At the PBEsol level, TaW₅As₆ [Amm2] shows a volume of 15.8 Å³/atom.

According to r²SCAN, CoNi₄Pd [P4/mmm] has a volume of 11.4 Å³/atom.

According to AM05, MgCu₂TiS₄ [I4̄] has a volume of 19.3 Å³/atom.

At the r²SCAN level, CaBi₂F₈ [I4/mmm] shows a volume of 15.7 Å³/atom.

According to PBEsol, Ge₂Bi₂Se₅ [Cm] has a volume of 26.4 Å³/atom.

According to r²SCAN, HfVGa [P4/nmm] has a volume of 16.7 Å³/atom.

According to PBEsol, BaGeP₂ [I4̄2d] has a volume of 25.3 Å³/atom.

At the SevenNet-l3i5 (machine-learned potential) level, CoCuSnBi [P3m1] shows a volume of 19.2 Å³/atom.

At the r²SCAN level, cubic TaC shows a volume of 11.1 Å³/atom. In experiments on TaC (Fm-3m), the volume is 11.04 Å³/atom (diffraction).

At the PBEsol level, BaInBi [P3m1] shows a volume of 36.1 Å³/atom.

According to MACE-MPA-0+D3(BJ) (machine-learned potential), ordered Cd₀.₅Hg₀.₅Ge₀.₅Si₀.₅P₂ [I4̄] has a volume of 21.7 Å³/atom.

At the PBEsol level, RbNaCuAs [P2₁/m] shows a volume of 26.5 Å³/atom.

At the SevenNet-0+D3(BJ) (machine-learned potential) level, Mg2GeO4 [P-3m1] shows a volume of 11.1 Å³/atom. Experimentally, Mg2GeO4 (Fd-3m) has a volume of 10.01 Å³/atom (diffraction).

At the r²SCAN level, ZrGeO₄ [P2₁/c] shows a volume of 11.0 Å³/atom. In experiments on ZrGeO4 (I41/a), the volume is 10.41 Å³/atom (diffraction).

According to PBEsol, Ni₅Al₃ [Cmmm] has a volume of 11.3 Å³/atom.

According to PBEsol, BaRh₂In [R3̄m] has a volume of 25.1 Å³/atom.

According to optPBE-vdW, LaCrF₆ [Fm3̄m] has a volume of 19.4 Å³/atom.

At the r²SCAN level, In3GaP2Sb2 [Amm2] shows a volume of 28.7 Å³/atom.

At the r²SCAN level, ordered TiIn₀.₅Al₀.₅ [P4/mmm] shows a volume of 17.5 Å³/atom.

At the r²SCAN level, Li₄Sc₃InTe₈ [C2/m] shows a volume of 26.1 Å³/atom.

According to PBEsol, MnFe₃ [I4/mmm] (remark: doubtful) has a volume of 10.3 Å³/atom.

According to rVV10, Al₅GaTe₆ [Cm] (remark: doubtful: it relaxed to a cell whose proportions differ from the given one's by over 8%) has a volume of 32.1 Å³/atom.

According to HSE06, AuAlS2 [P42/m] has a volume of 29.9 Å³/atom.

At the PBEsol level, Ta₄Cr [I4/m] shows a volume of 16.4 Å³/atom.

According to PBEsol, Ir₃Sn [P4/mmm] has a volume of 15.3 Å³/atom.

At the r²SCAN level, ordered CsNa₀.₅Li₀.₅Te₀.₅Se₀.₅ [I2₁2₁2₁] shows a volume of 35.2 Å³/atom.

At the PBEsol level, ZrNbMn₄ [P3̄m1] shows a volume of 13.2 Å³/atom.

According to MACE-MPA-0 (machine-learned potential), InSiO₃ [P3̄1m] has a volume of 14.1 Å³/atom.

According to PBEsol, Sc₃UCu₈Si₈ [I4mm] has a volume of 14.5 Å³/atom.

According to PET-OMat-S+D3(BJ) (machine-learned potential), MgAl₂Se₄ [I4̄2m] has a volume of 24.5 Å³/atom.

At the r²SCAN level, MoIr5RhGa [Pmmm] shows a volume of 14.2 Å³/atom.

At the r2SCAN+D3(BJ) level, SrTiO3 [R-3] shows a volume of 13.1 Å³/atom. Measurements on SrTiO3 (Pm-3m) find a volume of 11.85 Å³/atom (diffraction).